Simulation summary

Formula; Symmetry; System; observed; Theory; Remark; Result
SnSi5C6; P3m1; +2.25% biaxial strain in the (0001) plane, other dimensions held; -; PBE+D3; -; reciprocal of the direction-averaged inverse hole effective mass 0.629 mₑ
Sc3Fe5C2; P4/mbm; -; -; DFT-PBE; -; largest on-site spin moment 0.580 μ_B
tetragonal FeCoNi6; P4/mmm, No. 123; -; -; SevenNet-l3i5 (machine-learned potential); -; formation energy -0.03 eV atom⁻¹
FeCoNi; I4mm; at 16 GPa; -; DFT-PBE; -; volume 10.4 A^3/atom
orthorhombic ScNbH2; Pmmm, No. 47; under uniaxial strain of +2.4% in the [100] direction, other dimensions fixed; -; MACE-MPA-0 (machine-learned potential); without LO-TO splitting; highest phonon wavenumber at q = 0 (without LO–TO splitting) 1336 cm-1
rock-salt YSe; Fm-3m, No. 225; -; -; AM05; -; "D(E) averaged from about 0.2 eV below to about 0.2 eV above EF 0.496 states/eV per atom; avg. Fermi velocity vF 8.478 10⁵ m/s; Drude plasma energy ħω_p averaged over directions 6.498 eV; orientationally averaged ρλ figure of merit 10.55 10⁻¹⁶ Ω m²"
tetragonal LiAgIn2Se4; I-4, No. 82; -; -; DFT-PBEsol; -; volume 26.5 A^3/atom
rhombohedral CuInC2O6; R-3, No. 148; -; -; SevenNet-l3i5 (machine-learned potential); without LO-TO splitting; highest phonon wavenumber at q = 0 (without LO–TO splitting) 1307 cm-1
orthorhombic ZrTi2V2N5; Immm, No. 71; (001) plane strained biaxially by +1%; -; DFT-PBE; -; "D(E) averaged from about 0.2 eV below to about 0.2 eV above EF 0.626 states/eV per atom; E_strained − E_unstrained 3.154 meV/atom; avg. in-plane stress (+ = tension) 5.151 GPa"
trigonal VNbN2; P-3m1, No. 164; fixed VMoN2 cell; -; DFT (LDA); -; "D(E) averaged from about 0.2 eV below to about 0.2 eV above EF 0.426 states/eV per atom; avg. Fermi velocity vF 2.897 10⁵ m/s"
La4ZrSi2O12; R-3; -2.4% biaxial strain in the (0001) plane; -; DFT-r2SCAN; -; volume 11.5 A^3/atom
tetragonal Bi2TiAlO6; I4/m, No. 87; -; -; DFT-PBEsol; -; volume 11.6 A^3/atom
rock-salt RbF; -; (110) plane strained biaxially by -3%; -; DFT-PBEsol; doubtful; reciprocal of the direction-averaged inverse hole effective mass 2.719 mₑ
Cs2SrV4O12; P4/mmm; +1.5% uniaxial strain along [001]; -; DFT-r2SCAN; -; "reciprocal of the direction-averaged inverse hole effective mass 3.036 mₑ; E_strained − E_unstrained 0.757 meV/atom; applied uniaxial stress (σ > 0 for tension) 0.961 GPa"
Ge2InGaTe5; P3m1; +0.75% biaxial strain in the (0001) plane; -; rev-vdW-DF2; -; volume 28.5 A^3/atom
Ni3Si; Pm-3m; -; a = 3.504 Å, density 7.9 g/cm³ (cubic); DFT-PBEsol; -; "unit-cell parameter a 3.461 Å; ρ_calc 8.178 g cm⁻³; mean nearest-neighbor separation 2.447 Å; minimum first-shell coordination distance d_min of Si 2.447 Å; longest Si–neighbour distance in the first coordination sphere 2.447 Å"
SnSSe; -; sheet; -; PET-OMat-S+D3(BJ) (machine-learned potential); -; mean in-plane stiffness (2D Young's modulus) 59.36 N/m
trigonal SnGe2S3; P-3m1, No. 164; -; -; PET-MAD-S 1.6 (machine-learned potential); -; compression modulus 57 GPa
tetragonal RuNiAl2; P4/mmm, No. 123; -; -; DFT (LDA); -; "unit-cell parameter a 2.948 Å; c lattice constant 5.624 Å; ρ_calc 7.260 g cm⁻³; mean nearest-neighbor separation 2.511 Å; minimum first-shell coordination distance d_min of Ni 2.508 Å; longest Ni–neighbour distance in the first coordination sphere 2.948 Å"
inverse spinel Mg2SnO4; Imma, No. 74; -; -; HSE06@PBE; -; calculated lowest direct bandgap 4.425 eV
orthorhombic Pb2Zr2N3Br3; Pmmm, No. 47; fixed Pb2Zr2N3Cl3 cell; -; DFT-PBE; -; "mean nearest-neighbor separation 2.462 Å; mean radius of the first coordination shell around the bromine site 3.005 Å"
alpha-quartz GeO2; -; +0.75% [11-20] uniaxial strain; unstrained GeO2 (hexagonal, quartz type, P3121): band gap 6.6 eV; DFT-HSE06; -; calculated lowest direct bandgap 5.144 eV
cubic In; Fm-3m, No. 225; -; -; DFT-PBE; -; "D(E) averaged from about 0.2 eV below to about 0.2 eV above EF 0.453 states/eV per atom; avg. Fermi velocity vF 14.57 10⁵ m/s"
ordered Sn0.5Ge0.5S0.5Se0.5; -; free-standing 2D crystal, uniaxial strain εxx = -1%, x ∥ shortest lattice vector; -; WC; -; ionization energy 4.60 eV